DFT results

compound  symmetry  case  functional  remark  result  experiment
hexagonal antiperovskite LiBa3N  -  -  r2SCAN meta-GGA  -  density of states within about 0.4 eV of the Fermi level 0.752 states/eV per atom  -
RbC8  P6/mmm  -  DFT (PBEsol)  doubtful  density of states within about 0.4 eV of the Fermi level 0.210 states/eV per atom  -
half-Heusler NiMnSb  F-43m  -  DFT-LDA  -  density of states within about 0.4 eV of the Fermi level 0.295 states/eV per atom; spin polarisation near the Fermi level 72.34 %; largest spin moment on one atom 3.901 μB  ordered moment 3.85 μB (for Mn, XMCD sum rules)
Ta2Nb4CN2  C2  -  DFT (PBE)  -  density of states within about 0.4 eV of the Fermi level 0.366 states/eV per atom; energy of mixing from Ta6CN2 and Nb6CN2 in the P-31m structure -3.983 meV/atom  -
NbMo3S3Se5  Pm  -  r²SCAN+rVV10  doubtful  density of states within about 0.4 eV of the Fermi level 0.246 states/eV per atom  -
Na6HgSb  P-6m2  neutral O at an interstitial site, calculated in a cell of 24 atoms  DFT (PBE)  -  density of states within about 0.4 eV of the Fermi level 0.328 states/eV per atom  -
LaCe7  Fm-3m  -  PW91  -  density of states within about 0.4 eV of the Fermi level 2.628 states/eV per atom  -
InAl4  I4/mmm  -  r2SCAN meta-GGA  doubtful: the k-mesh, or the interpolation on it, may be too coarse  density of states within about 0.4 eV of the Fermi level 0.412 states/eV per atom  -
TaNbAs2P2  Cm  -  DFT (PBEsol)  -  density of states within about 0.4 eV of the Fermi level 0.133 states/eV per atom; energy of mixing from NbAsP and TaAsP in the Cm structure -1.969 meV/atom  -
TaNbC2  R-3m  -  SCAN  -  density of states within about 0.4 eV of the Fermi level 0.331 states/eV per atom  -
CoAg2Al5  P-3m1  -  DFT (PBE)  -  density of states within about 0.4 eV of the Fermi level 0.441 states/eV per atom; spin polarisation near the Fermi level -11.24 %; largest spin moment on one atom 0.652 μB  -
ZrSnS2Se2  P2/m  -  DFT-LDA  doubtful  density of states within about 0.4 eV of the Fermi level 0.182 states/eV per atom  -